Calculated properties

compound & space group & theory & average volume per atom [Å³/atom] & experiment \\
\hline
CaPd6Bi & P4/mmm, #123 & r²SCAN & 17.1 & - \\
CePdP & P63/mmc & r2SCAN+rVV10 & 20.2 & - \\
Li2PdSi3 & P6_3/mmc, #194 & r²SCAN & 14.5 & - \\
CsHf2N3 & P-3m1, #164 & r2SCAN+rVV10 & 15.1 & - \\
ScHf10N12 & C2/m, #12 & r²SCAN & 11.9 & - \\
Ba2AuO2I & I4/mmm, #139 & r2SCAN+rVV10 & 24.5 & - \\
Ni4CdB4 & Pmmn & r²SCAN & 9.2 & - \\
CaHPO4 & C2, #5 & PBEsol & 10.8 & CaHPO4 (P1): volume 11.05 Å³/atom (diffraction) \\
CoAl3O6 & R3, #146 & r²SCAN & 8.5 & - \\
LiLuS2 & R-3m, #166 & r²SCAN & 19.5 & - \\
Na3ErCl6 & C2/m, #12 & r²SCAN & 26.3 & Na3ErCl6 (P21/c): volume 25.21 Å³/atom (diffraction) \\
Ni6BC & Pmn2_1, #31 & r²SCAN & 9.1 & - \\
NiAs-type MgTe & - & r²SCAN & 26.3 & MgTe (P63mc): volume 32.42 Å³/atom (diffraction) \\
Hg2ScTaO6 & R-3, #148 & r2SCAN+rVV10 & 12.4 & - \\
ThPt2Si2 & P4/nmm, #129 & r²SCAN & 17.9 & - \\
Ce2In & P6_3/mmc, #194 & r2SCAN+rVV10 & 29.4 & - \\